DFT results

## B3 BeTe
HSE06 hybrid DFT results
clamped-ion dielectric permittivity ε(∞): 6.81
experiment: electronic permittivity = 6.9

## orthorhombic Fe7C3 [Pnma]
revPBE results
Fe spin magnetic moment ms: 1.93 μB

## Ta2SrO6 [Pnma]
HSE06 hybrid DFT results
cell parameter a: 11.050 angstrom
lattice constant b: 7.634 angstrom
lattice parameter c: 5.627 angstrom
experiment: a = 11.013, b = 7.632, c = 5.621 Å (diffraction, on the paper's own axes)

## inverse spinel Fe2CuO4 [Imma]
B3LYP results
cell parameter a: 5.833 angstrom
lattice constant b: 5.797 angstrom
lattice parameter c: 8.970 angstrom

## full-Heusler SnNbNi2
PBE0 results
Debye temperature: 346 K
experiment: Debye temperature = 208 K (Heusler)

## Au2Zr [I4/mmm]
GGA-PBE results
Zr spin magnetic moment ms: 0.00 μB

## Al3U [Pm-3m]
AM05 results
cell volume per atom: 19 Å³ per atom
experiment: volume = 19.23 Å³/atom (diffraction)

## FePS3 [C2/m]
GGA-PBE results
E_f: -0.3 eV atom⁻¹

## L21 GaMnNi2
RPBE results
Ni spin magnetic moment ms: 0.39 μB
Mn spin magnetic moment ms: 3.43 μB
experiment: ordered moment = 0.24 μB (L2_1, for Ni, extrapolated to 0 K, polarised neutron scattering), ordered moment = 2.74 μB (L2_1, for Mn, extrapolated to 0 K, polarised neutron scattering)

## 1T-ZrSe2 [P-3m1], on the r2SCAN+rVV10 structure
B3LYP results
remark: it relaxed far from the starting structure
calculated band-gap energy: 1.4 eV
experiment: optical gap = 1.2 eV (nominal composition, actually Se-deficient, optical measurements)

## Li2BeF4 [R-3]
r2SCAN+rVV10 results
binding energy per atom relative to free atoms: 4.87 eV atom⁻¹

## hexagonal AlCe3
r2SCAN0 results
E_f: -0.4 eV atom⁻¹
experiment: formation enthalpy = -108 kJ/mol, or -0.2798 eV/atom (powder, 300 K, direct isoperibol calorimetry)

## L12 FeNi3 [Pm-3m]
B3LYP results
Fe spin magnetic moment ms: 3.47 μB
Ni spin magnetic moment ms: 0.96 μB
experiment: ordered moment = 2.99 μB (Cu3Au type, for Fe, ordered state), ordered moment = 0.62 μB (Cu3Au type (L1_2), for Ni, 298 K, neutron diffraction and magnetization)

## type-II clathrate Na3Si17
B3LYP results
cell volume per atom: 21 Å³ per atom

## zinc-blende BP [F-43m]
r2SCAN meta-GGA results
isotropic Young's modulus: 389 GPa
Poisson's ratio of a randomly oriented polycrystal: 0.116
elastic stiffness c12: 72.5 GPa
elastic stiffness c13: 72.5 GPa
elastic stiffness c44: 198 GPa
elastic stiffness c66: 198 GPa
experiment: Young's modulus = 324 GPa, Poisson's ratio = 0.19, C12 = 100 GPa (293 K), C44 = 160 GPa (zincblende, 298 K, Brillouin scattering)

## Bi4Pd3Ce3 [I-43d]
vdW-DF2 results
cell parameter a: 10.494 angstrom
experiment: a = 10.052 Å (X-ray diffraction)

## rhombohedral V2O3
r2SCAN+D4 results
remark: in its own antiferromagnetic order
magnetization M: 0.0 μ_B/atom

## CrB-type NbB
AM05 results
cell volume per atom: 11 Å³ per atom
experiment: volume = 11.39 Å³/atom (diffraction)

## griceite (LiF)
B3LYP results
E_f: -3.2 eV atom⁻¹
experiment: formation enthalpy = -3.197 eV/atom (298 K, NIST-JANAF thermochemical tables)

## GdScO3 [Pnma]
LAK results
cell parameter a: 5.796 angstrom
lattice constant b: 8.009 angstrom
lattice parameter c: 5.526 angstrom
experiment: a = 5.745, b = 7.929, c = 5.481 Å (diffraction, on the paper's own axes)

## alpha-Mo3Bi2O12
B3LYP results
E_f: -1.9 eV atom⁻¹

## fluorite CaF2
r2SCAN meta-GGA results
binding energy per atom relative to free atoms: 5.51 eV atom⁻¹
experiment: cohesive energy = 1548 kJ/mol, or 5.348 eV per atom

## famatinite-type Cu3SbSe4
r2SCANh results
bulk elastic modulus: 66 GPa

## Ba6SbB3S12 [P2_1/c], on the r2SCAN+rVV10 structure
G0W0 from HSE06 results
calculated band-gap energy: 4.2 eV